SnCu2Ni (Pmmn, #59) | GGA-PBEsol | cell volume per atom 13.3 Å³/atom [experimental value: SnCu2Ni (Fm-3m): volume = 13.26 Å³/atom (diffraction)]